Simulation summary

ordered In1.5Al0.5O3 (R-3), non-spin-polarized; r2SCAN+U; formation energy per atom -2.28 eV atom⁻¹
Sc2Te2Se (Fdd2); r2SCAN+rVV10; atomic volume 27.8 A^3/atom
zincblende LiI (F-43m); DFT (r2SCAN); relative energy of the rock-salt structure 22 meV/atom
Cu2B2O5 (C2/m); r2SCAN+U; total magnetic moment per atom 0.00 μB per atom
V11As12 (R-3); DFT (r2SCAN); formation energy per atom -0.59 eV atom⁻¹
MnB (Cmcm), (010) surface; DFT (r2SCAN); γ_surf 2.29 J m⁻²
Al3MoSi2O10 (Pm); DFT (r2SCAN); crystallographic density Dx 3.69 g cm⁻³; signed distance to the hull of all other phases (positive above) 49 meV/atom; cohesive energy 6.32 eV atom⁻¹
Fe5Co3Ni2 (P4/mmm), (110) surface plane; DFT (r2SCAN); vacuum work function 4.82 eV
ZrMnSi (Pnma), double counting: fixed, kelvin: 600; PBEsol+DMFT at 600 K with a fixed double counting, paramagnetic; energy gap from paramagnetic DMFT 0.0 eV; maximum persistent local magnetic moment along one axis in the paramagnetic state (DMFT) 2.30 μ_B; maximum root-mean-square z component of the instantaneous local moment in DMFT 2.88 μ_B
CoGaNbO6 (P321); r2SCAN+U; crystallographic density Dx 5.94 g cm⁻³; signed distance to the hull of all other phases (positive above) 145 meV/atom
SrTa3O6 (Immm); r2SCANh; formation energy per atom -2.92 eV atom⁻¹
Nb4V12BeSiB8 (P4/mcc), (001) surface plane; DFT (r2SCAN); vacuum work function 4.67 eV
Ni2Cu (Immm), double counting: fixed, bands: pbesol, kelvin: 600; PBEsol+DMFT at 600 K with a fixed double counting, paramagnetic; energy gap from paramagnetic DMFT 0.0 eV; DMFT mass enhancement 1/Z 1.99; Sommerfeld constant per formula unit calculated within DMFT 35.7 mJ/(mol K²); maximum persistent local magnetic moment along one axis in the paramagnetic state (DMFT) 0.28 μ_B; maximum root-mean-square z component of the instantaneous local moment in DMFT 1.01 μ_B
KMnO4 (Pnna); hybrid DFT (HSE06); atomic volume 18.0 A^3/atom [expt.: KMnO4 (Pnma): volume 16.20 Å³/atom (diffraction)]
Sr4Be3Si20 (Pm-3n); DFT (r2SCAN); B0 79 GPa
Cs2SrTe2 (Ibam); DFT (r2SCAN); formation energy per atom -1.49 eV atom⁻¹